First-principles data

the rubidium yttrium telluride RbYTe2 (R3m, #160) (fixed CsYTe2 cell) was studied in r2SCAN, where its mean nearest-neighbour distance equals 3.297 Å and its average of the 6 shortest interatomic distances from the Rb site equals 3.799 Å.
Cl1 I3 K2 (P-1, #2) was studied in r2SCAN, where its θD from elastic constants equals 109.2 K.
Pt2Si (I4/mmm) (-2.4% biaxial strain in the (100) plane) was studied in HSE12, where its density of states within about 0.2 eV of the Fermi energy equals 0.212 states/eV per atom, its avg. Fermi velocity vF equals 11.77 10⁵ m/s, its elastic strain energy equals 18.00 meV/atom and its avg. in-plane stress (+ = tension) equals -7.661 GPa.
the strontium silver selenide SrAg2Se2 (P-3m1, #164) was studied in r2SCAN, where its density equals 6.162 g/cm³, its mean nearest-neighbour distance equals 2.817 Å, its unit-cell parameter a equals 4.442 Å, its lattice parameter c equals 7.273 Å and its average of the 7 shortest interatomic distances from the Se site equals 2.907 Å.
In the lab, MnNi4 (alloy, Fm-3m) shows a Young's modulus of 191 GPa (nanoindentation). MnNi4 (Immm) was studied in MEAM (force field), where its modulus of rigidity (Hill average) equals 76.46 GPa, its Young's modulus (Voigt–Reuss–Hill average) equals 200.8 GPa, its ν (Hill average) equals 0.313, its polycrystalline longitudinal sound velocity equals 5.724 km s⁻¹, its speed of sound (shear waves, polycrystal) equals 2.987 km s⁻¹ and its θD from elastic constants equals 444.4 K.
In the lab, unstrained ZnS (F-43m) shows a volume of 19.78 Å³/atom (diffraction). Within PET-MAD-S 1.6 (machine-learned potential), zinc blende ZnS (F-43m, #216) (+2% (110) biaxial strain) is found to have a volume per atom of 20 Å³ per atom.
Within HSE06+D3(BJ), the aluminum bismuth selenide AlBiSe (P21/m, #11) (ε_[010] = +2.4%, uniaxial) is found to have a volume per atom of 28 Å³ per atom.
Within optB88-vdW, Au4 Ga1 La2 Sn1 Zn2 (C222, #21) is found to have a density of states within about 0.4 eV of the Fermi energy of 0.581 states/eV per atom and an E_mix (ref. LaAu2ZnGa and LaAu2ZnSn, both I-4m2) of 1.306 meV/atom.
Y2S2Te (Immm) was studied in r²SCAN0, where its calculated bandgap energy equals 3.6 eV.
Within HSE06, Ir2CoAl3 intermetallic (P4/mmm, #123) (remark: without LO-TO splitting) is found to have a highest optical phonon frequency at Γ of 419 cm⁻¹.
Within LDA, PtNi2Ga intermetallic (P4/mmm, #123) is found to have a magnetic moment per atom of 0.1 μB per atom.
Within HSE06, the mercury zinc selenide Hg3ZnSe4 (R3m, #160) (-1% (11-20) biaxial strain) is found to have a volume per atom of 28 Å³ per atom.
InGa2Bi3 intermetallic (I-4m2, #119) was studied in PET-OMAD-S (machine-learned potential), where its formation energy equals 0.1 eV/atom.
Within PBEsol, the hafnium niobium vanadium sulfide Hf2Nb5VS12 (P1, #1) is found to have a speed of sound (shear waves, polycrystal) of 2.920 km s⁻¹ and a θD from elastic constants of 354.3 K.
Within LDA, the indium aluminum phosphide InAl3P4 (Pmm2, #25) (fixed InAl3As4 cell) is found to have a calculated minimum direct band gap of 1.376 eV.
Within r2SCAN, the scandium bismuth selenide Sc3Bi2Se (Immm, #71) (fixed Sc3Sb2Se cell) is found to have a mean nearest-neighbour distance of 2.820 Å and an average of the 6 shortest interatomic distances from the Bi site of 2.921 Å.
TaAlC2 (P4/mmm) was studied in HSE06, where its calculated bandgap energy equals 0.0 eV.
the magnesium silver gallium telluride MgAgGaTe3 (Cm, #8) was studied in r2SCAN, where its unit-cell parameter a equals 14.82 Å, its unit-cell parameter b equals 4.439 Å, its lattice parameter c equals 6.433 Å, its density equals 5.083 g/cm³, its mean nearest-neighbour distance equals 2.674 Å and its β angle of the conventional unit cell equals 115.5 degrees.
Within PET-OMAD-S (machine-learned potential), AlB2-type NbB2 (P6/mmm) (+1.6% biaxial strain in the (10-10) plane) (remark: without LO-TO splitting) is found to have a highest optical phonon frequency at Γ of 774 cm⁻¹.
the yttrium gold silicide Y2Au3Si (R-3m, #166) was studied in PBEsol, where its volume per atom equals 19 Å³ per atom.
the yttrium copper lead sulfide Y3CuPbS7 (P63, #173) was studied in r²SCAN+SOC, where its electron band mass equals 0.55 m_e.
the hafnium tin oxide HfSnO (P3m1, #156) was studied in rVV10, where its lowest zone-center optical phonon frequency (negative if imaginary) equals 60.23 cm⁻¹.
Within HSE06, the cesium nickel fluoride Cs2NiF5 (P4/mmm, #123) (ε_[001] = -2.4%, uniaxial) is found to have a mean transverse strain ε_trans of 0.825 %.
AgCuF6 (P312) (+3.6% shear strain between [11-20] and [1-100]) was studied in PBEsol (remark: without LO-TO splitting), where its highest optical phonon frequency at Γ equals 501 cm⁻¹.